First-principles data

[PBEsol] O3-NaScO2, under biaxial strain of +3% in the (0001) plane: lattice parameter a = 3.245 Å, cell length c = 16.00 Å, ρ = 3.412 g/cm^3, mean distance to the closest neighbouring atom = 2.234 Å, minimum first-shell distance around Sc = 2.158 Å, longest Sc–neighbour distance in the first coordination sphere = 2.158 Å; vs measured: unstrained NaScO2 (R-3m): a = 3.166, c = 16.27 Å (diffraction)
[LDA] LiCuClBr (R3m, rhombohedral) (remark: doubtful: it includes the strain energy of another functional's geometry): heat of formation = -1.2 eV atom⁻¹
[WC] 2H-aluminum phosphide, under biaxial strain of -2.4% in the (11-20) plane: average electron effective mass = 0.32 m_e
[revPBE] Ge3Sn3C2 (R3m, rhombohedral): near-Fermi-level density of states (DOS, window half-width ≈ 0.2 eV) = 0.215 states/eV per atom
[PBEsol] Ge4Si (R-3m, rhombohedral): θD from elastic constants = 388.6 K
[PBE] Mn4P (Pm-3m, cubic) (remark: not the ground state): bulk modulus = 76 GPa
[HSE06] TiBr2 (titanium dibromide), nanosheet, at the lattice parameters of ZrBr2: E_vac − E_CBM = 4.2 eV
[PBE] InN (indium nitride), uniaxial strain ε = +1.5% along [0001]: lowest optical-branch frequency at the BZ center (negative for an imaginary mode) = 83.53 1/cm
[r²SCAN+D3(BJ)+SOC] Cs (cesium) (Im-3m, cubic): bulk modulus = 2 GPa; vs measured: bulk modulus 2 GPa (measurement temperature between 1 and 300 K)
[PET-OMat-S (machine-learned potential)] GaAlN2 (P3m1), +1.5% uniaxial strain along [0001]: strain energy = 2.583 meV atom⁻¹, axial stress under uniaxial loading (tensile positive) = 5.022 GPa
[r²SCAN+D3(BJ)] rutile tin dioxide (P42/mnm, tetragonal): theoretical bandgap = 1.6 eV; vs measured: optical gap 3.63 eV (powder, diffuse reflectance)
[LDA] MnNi2Cu (Cmmm) (remark: not the ground state; doubtful): spin polarization near EF = 2.59 %